DFT results

Task: estimate the DFT (PBE) result for S8Sn3Zr [#166] (-2% uniaxial strain along [0001]).
Answer: mean atomic volume 24 Å³/atom

Q: What does DFT (PBEsol) give for Cd2MgSe4Zn [#6]?
A: The mean atomic volume is 26 Å³/atom.

Task: estimate the DFT (PBEsol) result for GeO4Si [#65] (-1% uniaxial strain along [001]).
Answer: strain energy per atom 1.441 meV per atom and stress along the uniaxial loading direction (positive for tension) -5.181 GPa

Q: What does DFT (PBEsol) give for Al3GaO6 [#146]?
A: The ε(0) is 11.

Q: What does PET-OMat-S+D3(BJ) (machine-learned potential) give for BiSbSe2Te [#160]?
A: The mean atomic volume is 29 Å³/atom.

Q: What does DFT (PBE) give for GeSi [#8] (+3% biaxial strain in the (001) plane)?
A: The mean atomic volume is 23 Å³/atom.

Task: estimate the PBE+D3(BJ) result for Ga7InTe8 [#156] (remark: doubtful: the gap is so narrow that the bands may be inverted).
Answer: electron effective mass m* 0.32 m0

Task: estimate the DFT (PBEsol) result for Cu3Au-type Pt3V.
Answer: N(E) within ~0.2 eV of EF 1.065 states/eV per atom, spin polarisation in the vicinity of the Fermi level 74.41 %, VRH shear modulus G 123.9 GPa, Young's modulus (Voigt–Reuss–Hill average) 323.1 GPa, elastic tensor component C11 392.1 GPa and elastic tensor component C12 214.6 GPa

Task: estimate the MEAM (force field) result for CoFeNi2 [#12] (remark: without LO-TO splitting).
Answer: highest optical phonon frequency at Γ 303 cm-1

Task: estimate the PBE+D3 result for inverse spinel magnesium orthostannate [#74] (remark: doubtful).
Answer: harmonic mean of the directional hole effective masses 2.314 m0

Q: What does AM05 give for CHfN3Zr3 [#38] (remark: doubtful: it includes the strain energy of another functional's geometry)?
A: The formation energy is -1.8 eV per atom.

Q: What does PET-OMat-S (machine-learned potential) give for Li2NiZrS4 [P2/m]?
A: The formation energy is -1.1 eV per atom.

Task: estimate the MEAM (force field) result for FeMnNi6 [#123] (+2% biaxial strain in the (001) plane).
Answer: mean atomic volume 11 Å³/atom

When Ge3N4 (phase not stated) is measured, the formation enthalpy is -15.1 kcal/mol (298 K).
Q: What does DFT (PBEsol) give for β-germanium nitride [#176] (remark: doubtful: it includes the strain energy of another functional's geometry)?
A: The formation energy is -0.2 eV per atom.

Task: estimate the PBE0@PBE result for AlGa3In2P6 [#156].
Answer: calculated Eg^dir 2.300 eV

Q: What does PET-MAD-S 1.6 (machine-learned potential) give for ClFK2 [#123]?
A: The bulk modulus B0 is 24 GPa.

As measured, MoB2 (R-3m) has a bulk modulus of 314 GPa (powder, synchrotron XRD in diamond anvil cell to 24.1 GPa).
Q: What does DFT (PBEsol) give for MoB2 (molybdenum diboride) [#194]?
A: The bulk modulus B0 is 315 GPa.

Task: estimate the DFT (PBEsol) result for HfTi2N3 [P-3m1] (-1.5% uniaxial strain along [0001], other dimensions held).
Answer: avg. NN distance rNN 2.132 Å, minimum distance from N to its nearest neighbors 2.107 Å and first-shell N bond distance (max.) 2.188 Å

Q: What does PET-MAD-S 1.6 (machine-learned potential) give for MoGeSi [Cmcm] (-2% biaxial strain in the (010) plane)?
A: The strain energy per atom is 15.14 meV per atom and the mean in-plane stress (negative in compression) is -8.603 GPa.

Task: estimate the MACE-MPA-0+D3(BJ) (machine-learned potential) result for KNbS3 [#160].
Answer: mean atomic volume 23 Å³/atom

Q: What does GFN1-xTB (tight binding) give for Mo2ReS8W [#44] (+2.4% biaxial strain in the (010) plane) (remark: doubtful: it relaxed to a cell whose proportions differ from the given one's by over 8%)?
A: The N(E) within ~0.4 eV of EF is 0.230 states/eV per atom, the strain energy per atom is 11.01 meV per atom and the mean in-plane stress (negative in compression) is 4.149 GPa.

Task: estimate the LAK result for CsCl-type MgPd [Pm-3m].
Answer: N(E) within ~0.2 eV of EF 0.427 states/eV per atom

Task: estimate the r2SCAN meta-GGA result for CuIn [#221].
Answer: N(E) within ~0.2 eV of EF 0.375 states/eV per atom

Task: estimate the DFT-LDA result for C54-titanium disilicide (+2% uniaxial strain along [010], other dimensions held).
Answer: N(E) within ~0.2 eV of EF 0.373 states/eV per atom, strain energy per atom 5.452 meV per atom and stress along the uniaxial loading direction (positive for tension) 6.276 GPa

In the lab, CeFe4P12 (Im-3) shows an optical gap of 0.23 eV (filled skutterudite, optical).
Q: What does DFT-LDA give for filled skutterudite CeFe4P12 [Im-3]?
A: The calculated band gap is 0.4 eV.

As measured, SiO2 (P6422) has a volume of 13.23 Å³/atom (diffraction).
Task: estimate the MACE-MPA-0 (machine-learned potential) result for SiO2 [P6422].
Answer: mean atomic volume 14 Å³/atom

Q: What does r2SCAN meta-GGA give for LuIn3 [Pm-3m]?
A: The formation energy is -0.4 eV per atom.

Task: estimate the r2SCAN+rVV10 result for AsB3Ga3N5 [#156] (+0.75% biaxial strain in the (0001) plane).
Answer: N(E) within ~0.4 eV of EF 0.105 states/eV per atom, strain energy per atom 1.278 meV per atom and mean in-plane stress (negative in compression) 3.410 GPa

As measured, BaS2 (C2/c) has a volume of 29.04 Å³/atom (diffraction).
Task: estimate the r2SCAN+D4 result for BaS2 (barium disulfide) [#15].
Answer: mean atomic volume 29 Å³/atom

Experiment gives C (diamond, Fd-3m) a shear modulus of 535 GPa and a Young's modulus of 1200 GPa (natural diamond).
Q: What does PET-OMat-S (machine-learned potential) give for hexagonal diamond (carbon)?
A: The VRH shear modulus G is 518.4 GPa, the Young's modulus (Voigt–Reuss–Hill average) is 1107 GPa, the elastic tensor component C11 is 1161 GPa, the elastic tensor component C12 is 124.9 GPa, the elastic tensor component C13 is -3.15 GPa and the elastic tensor component C33 is 1278 GPa.

Measurements on unstrained BaTiO3 (Pm-3m) find a volume of 12.86 Å³/atom (diffraction).
Task: estimate the CHGNet 0.3.0 (machine-learned potential) result for cubic barium titanate [#221] (-1.2% biaxial strain in the (001) plane).
Answer: mean atomic volume 13 Å³/atom

Q: What does DFT-LDA give for YB6 (yttrium hexaboride) [#221]?
A: The mean atomic volume is 9 Å³/atom.